DFT results

Pd3Bi [Pmma] by r2SCAN meta-GGA -> average volume per atom 17.3 Å3/atom
ThPa4 [P4/nmm], (001) surface by r2SCAN meta-GGA -> WF 2.98 eV
WS2–WSe2 alloy (40% WSe2) doped with Nb to 10^18 cm⁻³ and grown at 1100 °C at anion share 0.1 by VASP (PBEsol) -> log₁₀ of the free-hole density n_h in cm⁻³ 17.65, acceptor transition level relative to the VBM 0.0974 eV, log10 dopant solubility [cm^-3] 20.79, supersaturation expressed as a chemical potential difference -1.25 eV
ThZrN2 [R-3m] by r2SCAN meta-GGA -> magnetization M 0.00 μB/atom
monoclinic Li3InCl6 by HSE06 hybrid DFT -> calculated energy gap 4.91 eV
Br/F/N-terminated Ge(111) surface (1/3 coverage each) at a strain of −2% by our DFT code (LDA) (remark: counted from the hydrogen-terminated face) -> surface stress change Δτ 4.02 N/m
TbTc2Si2(112) surface [I4/mmm] by r2SCAN meta-GGA -> WF 4.31 eV
Y4Zr3O12 [P-1] by a hybrid's calculation of manganese's light (HSE06 ΔSCF on r2SCAN+U's structure, scaled to measurement) -> spectral position of the Mn(IV) ²E line 1.89 eV
C-doped h-BN under an applied strain of (+1, 0)% with dopants on B sites (0,0), (1,0), (1,1), (2,1) and N sites (-1,0), (0,-1), (0,0), (1,1) by ΔSCF with r2SCAN -> excitation energy of the triplet state 0.725 eV
KInO2 [R-3m] by optB86b-vdW -> heat of formation -1.76 eV/atom
HfO2: polar orthorhombic HfO2 with 1 Si, 1 Y and 1 H added, and 2 Hf removed, structure ca393d by our DFT code (PBEsol) -> energy relative to the starting structure -0.43 eV
Sr2ThC6 [I4/mmm], (110) surface by r2SCAN+rVV10 -> WF 2.47 eV